[PBEsol] Mg₂ScTaO₆ (space group R3, No. 146), +0.75% biaxial strain in the (0001) plane (remark: without LO-TO splitting): ω_max(Γ) = 770 cm^-1
[PET-OMAD-S (machine-learned potential)] CuGa₃P₂Se₂ (space group P4̄m2, No. 115) (remark: without LO-TO splitting): ω_max(Γ) = 357 cm^-1
[PBEsol] Cs₂ThBr₅I (space group I4mm, No. 107), +1.6% uniaxial strain along [100], other dimensions held (remark: without LO-TO splitting): ω_max(Γ) = 189 cm^-1
[PBEsol] SiO₂ (silica) (space group P2₁/c, No. 14), -2.4% biaxial strain in the (001) plane, other dimensions held (remark: without LO-TO splitting): ω_max(Γ) = 1175 cm^-1 [experiment: unstrained SiO2 (P42/mnm): highest zone-centre phonon = 966.2 cm⁻¹ (Raman)]
[PET-OMat-S (machine-learned potential)] MoNi₂Al (space group P4/mmm, No. 123), +4.5% shear strain between [110] and [001] (remark: without LO-TO splitting): ω_max(Γ) = 336 cm^-1
[PET-MAD-S 1.6 (machine-learned potential)] LaZr2Ir2 (space group I4/mmm), at 2 GPa (remark: without LO-TO splitting): ω_max(Γ) = 227 cm^-1
[PBEsol] Cd4Hg2S4TeSe (space group P1) (remark: without LO-TO splitting): ω_max(Γ) = 283 cm^-1
[SOGGA] Ag₂ZnPbS₄ (space group I4̄, No. 82) (remark: doubtful: differences from other cells or methods may come from unequal k-meshes, smearings or other settings; without LO-TO splitting): ω_max(Γ) = 298 cm^-1
[Stillinger-Weber (force field)] ZnTe (zinc telluride) (space group P6₄22, No. 181), +2.25% uniaxial strain along [0001], other dimensions held (remark: doubtful: it relaxed to a cell whose proportions differ from the given one's by over 8%; without LO-TO splitting): ω_max(Γ) = 230 cm^-1 [experiment: unstrained ZnTe (zinc blende, F-43m): highest zone-centre phonon = 177 cm⁻¹ (single crystal, 300 K, off-resonance Raman)]
[MACE-MPA-0 (machine-learned potential)] PbCdSe₂ (space group R3m, No. 160) (remark: without LO-TO splitting): ω_max(Γ) = 173 cm^-1
[PET-OMAD-S (machine-learned potential)] AgGeP (space group R3m, No. 160) (remark: without LO-TO splitting): ω_max(Γ) = 320 cm^-1
[PBEsol] KGaSe2 (space group I4/mcm) (remark: without LO-TO splitting): ω_max(Γ) = 271 cm^-1
[r2SCAN] NaCuHgSnSe₄ (space group I4̄, No. 82), +2.4% biaxial strain in the (110) plane (remark: without LO-TO splitting): ω_max(Γ) = 214 cm^-1
[PBEsol] Ra₂YMoO₆ (space group Fm3̄m, No. 225), +1.5% biaxial strain in the (001) plane (remark: without LO-TO splitting): ω_max(Γ) = 733 cm^-1
[rVV10] TiF (titanium monofluoride) (space group R3̄m, No. 166), at 3 GPa (remark: without LO-TO splitting): ω_max(Γ) = 527 cm^-1
[r2SCAN] ScGaN₂ (space group R3̄m, No. 166) (remark: without LO-TO splitting): ω_max(Γ) = 658 cm^-1